First-principles data

Crystal  Symmetry  Case  Method  Remark  Highest phonon wavenumber at q = 0 (without LO–TO splitting) [cm⁻¹]  measured
hcp Ru  P63/mmc  -  EAM (force field)  without LO-TO splitting  318  -
A15 Mo3Si  Pm-3n  -  PET-OMAD-S (machine-learned potential)  without LO-TO splitting  340  -
Al2SbP  P3m1  -  PBEsol  without LO-TO splitting  411  -
D022 TiAl3  I4/mmm  -  PBEsol  without LO-TO splitting  350  -
rock salt CdO  -  under biaxial strain of +0.75% in the (111) plane  PBEsol  without LO-TO splitting  249  unstrained CdO (rocksalt, Fm-3m): highest zone-centre phonon 262 cm⁻¹ (infrared measurements)
zinc-blende CdTe  F-43m  -2% biaxial strain in the (001) plane  LDA  without LO-TO splitting  155  unstrained CdTe (F-43m): highest zone-centre phonon 141 cm⁻¹ (Raman scattering)
zinc blende AlSb  -  -  PBEsol  without LO-TO splitting  312  highest zone-centre phonon 319 cm⁻¹ (infrared reststrahlen reflectivity)
In4P3Sb  P-43m  -  PET-OMAD-S (machine-learned potential)  without LO-TO splitting  297  -
gamma-TiAl  -  +3% equibiaxial strain in (001), other strain components zero  r²SCAN  without LO-TO splitting  284  -
BaAg2As2  I4/mmm  -  PET-OMat-S (machine-learned potential)  without LO-TO splitting  203  -
TaTiMo2  Fm-3m  -  EAM (force field)  without LO-TO splitting  243  -
wurtzite CdSe  P63mc  -  PBEsol  without LO-TO splitting  184  -
ZrVC2  P4/mmm  -  PET-OMat-S (machine-learned potential)  without LO-TO splitting  698  -
cubic InP  F-43m  at a pressure of 6 GPa  LDA  without LO-TO splitting  331  InP (zinc blende (B3), F-43m) at ambient pressure: highest zone-centre phonon 306.9 cm⁻¹ (confocal micro-Raman)
2H-CuInO2  -  at a pressure of 8 GPa  PBEsol  without LO-TO splitting  761  CuInO2 (3-layer polytype, R-3m) at ambient pressure: highest zone-centre phonon 678 cm⁻¹ (powder, Raman)
VWCO  R3m  -  PET-MAD-S 1.6 (machine-learned potential)  without LO-TO splitting  715  -
NbWAlC  P63mc  -  PBEsol  without LO-TO splitting  675  -
GaAl2PAs2  Cm  -  PBEsol  without LO-TO splitting  414  -
Ta3AlC  Pm-3m  -  PBEsol  without LO-TO splitting  714  -
α-GaN  -  under biaxial strain of +1.5% in the (0001) plane  PBEsol  without LO-TO splitting  668  unstrained GaN (P63mc): highest zone-centre phonon 692 cm⁻¹ (300 K, inelastic x-ray scattering)
zinc blende BeTe  -  -  PBE  without LO-TO splitting  461  BeTe (F-43m): highest zone-centre phonon 461 cm⁻¹ (film, Raman scattering)
VWSi4  P4/mmm  -  PBEsol  without LO-TO splitting  435  -
InAl2As2Sb  I-4m2  -  PBEsol  without LO-TO splitting  351  -
HfZrTi2N4  P4mm  -  PBEsol  without LO-TO splitting  622  -